DFT results

Task: estimate the r2SCAN+rVV10 result for Sn2TiS3Te3 in P3m1, trigonal (remark: doubtful: two programs disagree under rev-vdW-DF2).
Answer: mean distance to the closest neighbouring atom 2.692 angstrom, lattice parameter along the a axis 3.788 angstrom and lattice constant c 19.12 angstrom

Task: estimate the DFT-PBEsol result for Zr6AgAu in Pm-3, cubic.
Answer: electronic density of states near the Fermi level (within about 0.2 eV) 1.167 states/eV per atom

Task: estimate the HSE06+D3(BJ) result for Ti2VS2Se4 in P3m1, trigonal.
Answer: electronic density of states near the Fermi level (within about 0.2 eV) 0.065 states/eV per atom, spin polarization near the Fermi level 36.71 % and largest local spin magnetic moment μ_spin 1.297 μB

Q: What does PBEsol+DMFT give for CoPtGeSi in Pmc21, orthorhombic?
A: The maximum long-time d-shell magnetic moment in the paramagnetic phase is 0.068 μB, the maximum instantaneous local moment of a d shell is 1.337 μB and the mass enhancement m*/m is 1.185.

Task: estimate the DFT-PBEsol result for WS3 in P-421m, tetragonal.
Answer: electronic density of states near the Fermi level (within about 0.4 eV) 0.528 states/eV per atom

Q: What does MS-B86bl give for Ca3FeNb2O9 in P-3m1, trigonal (under 3 GPa) (remark: doubtful: the run may have ended in a false, metastable or unconverged electronic or spin state)?
A: The magnetic moment per atom is 0.15 μB/atom.

Q: What does SCAN+rVV10 give for KAgCl3 in R-3c, rhombohedral (initial space group R-3c)?
A: The V/N is 24.9 Å³/atom.

Q: What does DFT-PBEsol give for Co2AgGe4 in R-3m?
A: The B0 is 119 GPa.

Q: What does rMS-RPBEl give for Lu3ScSb4 in Pm-3m, cubic (remark: doubtful)?
A: The k (589 nm) is 2.129.

Q: What does DFT (r2SCAN) give for Ir3Pd2 in I4/mmm, tetragonal?
A: The electronic density of states near the Fermi level (within about 0.2 eV) is 1.342 states/eV per atom.

Q: What does rev-vdW-DF2 give for 2H-WSe2 in P63/mmc (+2.25% shear strain between [11-20] and [1-100])?
A: The hole effective mass (harmonic mean over directions) is 0.896 m_e, the elastic strain energy is 2.501 meV atom⁻¹ and the tangential stress is 1.725 GPa.
Measurements on WSe2 (monolayer, P63/mmc) find a hole mass of 0.45 m_e (monolayer, temperature dependence of Shubnikov-de Haas oscillation amplitude).

Task: estimate the DFT (r2SCAN) result for CdHgZn2S4 in Ama2, orthorhombic.
Answer: hole effective mass (harmonic mean over directions) 0.356 m_e and ΔE vs. I-4 order 17.74 meV atom⁻¹

Q: What does HSEsol give for TiCoPtZn in I-4m2, tetragonal?
A: The calculated energy gap is 0.00 eV.

Task: estimate the hybrid DFT (HSE06) result for Cs2RbTl3I6 in C2/m, monoclinic ((001) plane strained biaxially by -2.4%).
Answer: V/N 49.7 Å³/atom

Q: What does DFT-PBEsol give for GeAs2S2Te2 in Imm2, orthorhombic?
A: The formation enthalpy is 0.01 eV/atom.

Task: estimate the DFT (r2SCAN) result for kesterite-type Cu2ZnGeS4 (-3% uniaxial strain parallel to [110]).
Answer: lattice constant c 10.71 angstrom, calculated density 4.466 g/cc, mean distance to the closest neighbouring atom 2.264 angstrom, shortest Cu nearest-neighbour distance 2.273 angstrom, distance from Cu to its farthest first-shell neighbor 2.294 angstrom and mean strain normal to the load axis 0.886 %
Experiment gives unstrained Cu2ZnGeS4 (I-4) a = 5.342, c = 10.51 Å (X-ray diffraction). Experiment gives unstrained Cu2ZnGeS4 (tetragonal) a density of 4.3561 g/cm³ (from lattice parameters, X-ray).

Q: What does DFT (r2SCAN) give for Ti2Nb3Cu5 in P4/mmm, tetragonal?
A: The formation enthalpy is 0.03 eV/atom.

Q: What does PET-OMAD-S (machine-learned potential) give for MgCd3Se3Te in Pmm2, orthorhombic ((001) plane strained biaxially by -1%)?
A: The elastic strain energy is 1.517 meV atom⁻¹ and the ⟨σ∥⟩ (tension positive) is -1.064 GPa.

Q: What does EAM (force field) give for Ta7Co6 μ phase ((0001) plane strained biaxially by +0.5%)?
A: The V/N is 14.7 Å³/atom.

Q: What does SevenNet-l3i5 (machine-learned potential) give for TiHf2NbO8 in Cm, monoclinic (+1.2% uniaxial strain parallel to [001])?
A: The elastic strain energy is 1.165 meV atom⁻¹ and the uniaxial stress σ (positive in tension) is 2.313 GPa.

Task: estimate the hybrid DFT (HSE06) result for BaAg2SnSe4 in I-42m, tetragonal.
Answer: calculated energy gap 0.65 eV
Experiment gives BaAg2SnSe4 (orthorhombic, I222) a band gap of 1.42 eV.

Q: What does BEEF-vdW give for Ru5Sn2Si in I4/mmm (remark: doubtful: it includes the strain energy of another functional's geometry)?
A: The formation enthalpy is 0.04 eV/atom.

Q: What does WC give for CdCuO2 in I-42d, tetragonal?
A: The magnetic moment per atom is 0.23 μB/atom.

Task: estimate the WC result for LaNb2Al4 in I4/mmm.
Answer: electronic density of states near the Fermi level (within about 0.2 eV) 0.800 states/eV per atom

Task: estimate the vdW-DF-cx result for In5GaSb5As in P3m1, trigonal.
Answer: V/N 33.3 Å³/atom

Task: estimate the PET-OMat-S (machine-learned potential) result for La3PbN2 in I4/mmm, tetragonal (remark: without LO-TO splitting).
Answer: highest Γ-point phonon frequency 425 cm⁻¹

Q: What does r2SCAN+D3(BJ) give for KrF3 in P21/c, monoclinic?
A: The calculated density is 3.601 g/cc, the mean distance to the closest neighbouring atom is 1.881 angstrom, the lattice parameter along the a axis is 6.099 angstrom, the length of lattice vector b is 7.146 angstrom, the lattice constant c is 5.961 angstrom and the cell angle beta (conventional cell) is 91.72 °.

Q: What does DFT (r2SCAN) give for CoPd4Sn5 in P4/mmm?
A: The calculated energy gap is 0.00 eV.

Task: estimate the hybrid DFT (HSE06) result for Ag7Pb3 in C2/m, monoclinic.
Answer: electronic density of states near the Fermi level (within about 0.2 eV) 0.283 states/eV per atom

Task: estimate the PET-OMat-S (machine-learned potential) result for LaNiRuGe2 in P4/nmm.
Answer: V/N 18.1 Å³/atom

Q: What does hybrid DFT (HSE06) give for Nb4Pt5Pd in P4/mmm, tetragonal?
A: The V/N is 15.8 Å³/atom.

Q: What does DFT (LDA) give for TiSiO4 in Cmmm, orthorhombic (remark: without LO-TO splitting)?
A: The highest Γ-point phonon frequency is 875 cm⁻¹.